DFT results

At the DFT-r2SCAN level, orthorhombic ScGa2AlN4 (space group Cmmm) (+3% (010) biaxial strain) shows a volume of 10 Å³/atom.

According to DFT (LDA), rhombohedral Zn5SSe4 (space group R3m) has a volume of 22 Å³/atom.

At the DFT-HSE06 level, trigonal TiMo2SiC4 (space group P3m1) shows a volume of 12 Å³/atom.

At the GFN1-xTB (tight binding) level, tetragonal GeSi5 (space group I-4m2) (under an applied pressure of 3 GPa) shows a volume of 22 Å³/atom.

At the MACE-MPA-0 (machine-learned potential) level, tetragonal Li2GaVO4 (space group I-4) shows a volume of 12 Å³/atom.

According to HSE06+D3, BaOCl (space group C2/m) has a volume of 24 Å³/atom.

According to DFT-r2SCAN, Ge2SiN4 (space group Imma) has a volume of 9 Å³/atom.

At the r²SCAN+D3(BJ) level, hexagonal CsZnAs (space group P63/mmc) shows a volume of 30 Å³/atom.

According to DFT-PBEsol, orthorhombic Sr2IrRuFe2Si4 (space group C222) has a volume of 17 Å³/atom.

At the DFT-PBEsol level, monoclinic InGa2Al3As4Sb2 (space group Cm) (uniaxially strained by +3% along [100]) shows a volume of 26 Å³/atom.

According to DFT (LDA), orthorhombic VBiTe (space group Pmn21) (remark: not the ground state) has a volume of 24 Å³/atom.

According to DFT-r2SCAN, tetragonal SrRuIrGa2 (space group I-4m2) has a volume of 19 Å³/atom.

According to HISS, monoclinic Zn3In3As2PTe3 (space group Cm) has a volume of 28 Å³/atom.

At the rVV10 level, GaAlTe3 (space group Cmc21) shows a volume of 30 Å³/atom.

At the DFT-r2SCAN level, rhombohedral La2FeSn (space group R3m) (remark: not the ground state) shows a volume of 27 Å³/atom.

At the DFT (LDA) level, rock-salt indium nitride shows a volume of 12 Å³/atom. As measured, InN (P63mc) has a volume of 15.39 Å³/atom (diffraction).

At the DFT-PBEsol level, BaEu4La (space group P4/mmm) shows a volume of 40 Å³/atom.

According to PET-OMat-S (machine-learned potential), tetragonal Ru5Ni (space group P4/mmm) has a volume of 13 Å³/atom.

At the DFT-PBEsol level, AlB2-type vanadium diboride shows a volume of 8 Å³/atom. When it is measured, the volume is 7.93 Å³/atom (295 K, diffraction).

According to DFT-PBEsol, Pb3HgSn2Te6 (space group Amm2) has a volume of 32 Å³/atom.

According to DFT-r2SCAN, Pd2CuSn (space group I4/mmm) (-1.5% biaxial strain in the (010) plane) has a volume of 15 Å³/atom.

At the DFT-r2SCAN level, A15 Ta3Pt shows a volume of 17 Å³/atom.

At the DFT-r2SCAN level, triclinic Cu2GaBTe3Se (space group P1) shows a volume of 23 Å³/atom.

At the DFT-r2SCAN level, cubic YMg3Pt4Sb4 (space group P-43m) shows a volume of 22 Å³/atom.